First-principles data

| Compound | Space group | Case | measured | Method | Result |
|---|---|---|---|---|---|
| lithium copper lead nitride (LiCuPbN2) | P-4m2 | at a pressure of 12 GPa | - | PBEsol | unit-cell parameter a 3.649 Å; lattice constant c 4.365 Å; density 8.735 g/cc; mean nearest-neighbor separation 2.108 Å; shortest center-to-vertex distance in the Li coordination polyhedron 2.183 Å; distance from Li to its farthest first-shell neighbor 2.211 Å |
| lithium sodium oxide (LiNaO) | P4/nmm | ε_biax = -1.6% in the (001) plane | - | PBEsol | unit-cell parameter a 3.310 Å; lattice constant c 5.405 Å; density 2.576 g/cc; mean nearest-neighbor separation 2.116 Å; shortest center-to-vertex distance in the Na coordination polyhedron 2.387 Å; distance from Na to its farthest first-shell neighbor 3.018 Å |
| Sn2Re2S7Se | P3m1 | -1% biaxial strain in the (0001) plane | - | PBE+D3(BJ) | unit-cell parameter a 3.402 Å; lattice constant c 23.56 Å; density 6.421 g/cc; mean nearest-neighbor separation 2.495 Å; shortest center-to-vertex distance in the Se coordination polyhedron 2.524 Å; distance from Se to its farthest first-shell neighbor 2.524 Å |
| gallium aluminum nitride (GaAl2N3) | P63mc | - | - | PBEsol | unit-cell parameter a 3.135 Å; lattice constant c 15.18 Å; density 4.260 g/cc; mean nearest-neighbor separation 1.905 Å |
| cubic perovskite GeTiO3 | - | - | - | PBEsol | unit-cell parameter a 3.839 Å; density 4.946 g/cc; mean nearest-neighbor separation 2.078 Å |
| rock salt AgCl | - | - | a = 5.558 Å (rock salt), density 5.56 g/cm³ (cerargyrite, given as specific gravity) | r2SCAN | unit-cell parameter a 5.541 Å; density 5.596 g/cc; mean nearest-neighbor separation 2.771 Å |
| rock-salt TiN | Fm-3m | at 10 GPa | TiN (Fm-3m) at ambient pressure: density 5.43 g/cm³ (theoretical density); TiN (cubic, Fm-3m) at ambient pressure: a = 4.24 Å (298 K) | PBE | unit-cell parameter a 4.204 Å; density 5.531 g/cc; mean nearest-neighbor separation 2.102 Å |
| Ta4Nb3C7 | R3m | -2% biaxial strain in the (0001) plane | - | PBEsol | unit-cell parameter a 3.081 Å; lattice constant c 54.69 Å; density 12.04 g/cc; mean nearest-neighbor separation 2.200 Å; shortest center-to-vertex distance in the Ta coordination polyhedron 2.194 Å; distance from Ta to its farthest first-shell neighbor 2.206 Å |
| MoSSe | P-6m2 | - | - | PBE+D3(BJ) | unit-cell parameter a 3.209 Å; lattice constant c 12.39 Å; density 6.223 g/cc; mean nearest-neighbor separation 2.463 Å; shortest center-to-vertex distance in the Mo coordination polyhedron 2.414 Å; distance from Mo to its farthest first-shell neighbor 2.513 Å |
| manganese oxide (MnO) | I-4m2 | ε_biax = +1.5% in the (001) plane | unstrained MnO (manganosite, Fm-3m): density 5.44 g/cm³ | LDA | unit-cell parameter a 3.319 Å; lattice constant c 4.125 Å; density 5.184 g/cc; mean nearest-neighbor separation 1.954 Å; shortest center-to-vertex distance in the O coordination polyhedron 1.954 Å; distance from O to its farthest first-shell neighbor 1.954 Å |
| Na2LiClBr2 | P3m1 | ε_biax = -3% in the (0001) plane | - | PBE | unit-cell parameter a 3.934 Å; lattice constant c 10.24 Å; density 3.002 g/cc; mean nearest-neighbor separation 2.800 Å; shortest center-to-vertex distance in the Cl coordination polyhedron 2.690 Å; distance from Cl to its farthest first-shell neighbor 2.820 Å |
| NbNF | Pmn21 | - | - | r2SCAN | unit-cell parameter a 2.988 Å; lattice constant b 5.340 Å; density 5.461 g/cc; mean nearest-neighbor separation 1.982 Å |
| HgSO4 | F-43m | at a pressure of 8 GPa | HgSO4 (orthorhombic, Pmn21) at ambient pressure: density 6.47 g/cm³ (298 K) | PBE | unit-cell parameter a 8.189 Å; density 3.588 g/cc; mean nearest-neighbor separation 1.560 Å; shortest center-to-vertex distance in the Hg coordination polyhedron 2.092 Å; distance from Hg to its farthest first-shell neighbor 2.092 Å; volume strain ε_V -10.76 % |
| TiGe2TaO6 | Fm-3m | at 8 GPa | - | PBEsol | unit-cell parameter a 7.737 Å; density 6.742 g/cc; mean nearest-neighbor separation 2.083 Å; shortest center-to-vertex distance in the Ta coordination polyhedron 1.953 Å; distance from Ta to its farthest first-shell neighbor 1.953 Å; volume strain ε_V -3.618 % |
| Cd3Zn2O5 | R-3m | - | - | PBE | unit-cell parameter a 3.236 Å; lattice constant c 40.12 Å; density 7.500 g/cc; mean nearest-neighbor separation 2.266 Å; shortest center-to-vertex distance in the Cd coordination polyhedron 2.354 Å; distance from Cd to its farthest first-shell neighbor 2.370 Å |
| rock-salt SrS | Fm-3m | - | a = 6.02 Å (298 K), density 3.643 g/cm³ | r2SCAN | unit-cell parameter a 6.043 Å; density 3.602 g/cc; mean nearest-neighbor separation 3.022 Å; shortest center-to-vertex distance in the S coordination polyhedron 3.022 Å; distance from S to its farthest first-shell neighbor 3.022 Å |
| lithium bismuth fluoride (LiBiF6) | R-3 | - | a = 5.18 Å (powder) | PBEsol | unit-cell parameter a 5.187 Å; lattice constant c 14.05 Å; density 5.021 g/cc; mean nearest-neighbor separation 2.020 Å |
| Mo-Ag compound MoAg | Cmmm | +1.2% strain applied along the [100] axis | - | PBEsol | unit-cell parameter a 3.451 Å; lattice constant b 3.980 Å; lattice constant c 4.585 Å; density 10.75 g/cc; mean nearest-neighbor separation 2.634 Å; shortest center-to-vertex distance in the Ag coordination polyhedron 2.634 Å |
| vanadium molybdenum cobalt silicide (VMoCo2Si2) | P-4m2 | at a pressure of 4.5 GPa | - | PBE | unit-cell parameter a 3.848 Å; lattice constant c 5.448 Å; density 6.607 g/cc; mean nearest-neighbor separation 2.353 Å; shortest center-to-vertex distance in the V coordination polyhedron 2.345 Å; distance from V to its farthest first-shell neighbor 2.345 Å |
| Ni-Ag compound NiAg3 | P4/mmm | -0.5% strain applied along the [110] axis | - | PBEsol | unit-cell parameter a 2.810 Å; lattice constant c 7.594 Å; density 10.59 g/cc; mean nearest-neighbor separation 2.674 Å; shortest center-to-vertex distance in the Ni coordination polyhedron 2.628 Å; distance from Ni to its farthest first-shell neighbor 2.810 Å |
| barium yttrium copper oxide (BaYCu2O5) | P4/mmm | ε_biax = -0.75% in the (001) plane | - | r2SCAN | unit-cell parameter a 3.833 Å; lattice constant c 7.501 Å; density 6.529 g/cc; mean nearest-neighbor separation 2.085 Å; shortest center-to-vertex distance in the Cu coordination polyhedron 1.944 Å; distance from Cu to its farthest first-shell neighbor 2.010 Å |
| tantalum tungsten molybdenum carbide (TaW2Mo3C6) | P3m1 | ε_biax = +0.75% in the (0001) plane | - | r2SCAN | unit-cell parameter a 2.956 Å; lattice constant c 17.00 Å; density 11.73 g/cc; mean nearest-neighbor separation 2.203 Å; shortest center-to-vertex distance in the Ta coordination polyhedron 2.271 Å; distance from Ta to its farthest first-shell neighbor 2.273 Å |
| KGdCr2O6 | P4/mmm | -3% biaxial strain in the (001) plane | - | PBE | unit-cell parameter a 3.750 Å; lattice constant c 7.677 Å; density 6.098 g/cc; mean nearest-neighbor separation 2.032 Å; shortest center-to-vertex distance in the Cr coordination polyhedron 1.855 Å; distance from Cr to its farthest first-shell neighbor 1.983 Å |
| β-Sn3N4 | P63/m | -1.5% strain applied along the [0001] axis | unstrained Sn3N4 (γ, spinel, Fd-3m): density 7.42 g/cm³ | PBE | unit-cell parameter a 8.975 Å; lattice constant c 3.419 Å; density 5.739 g/cc; mean nearest-neighbor separation 2.047 Å; shortest center-to-vertex distance in the N coordination polyhedron 2.047 Å; distance from N to its farthest first-shell neighbor 2.077 Å |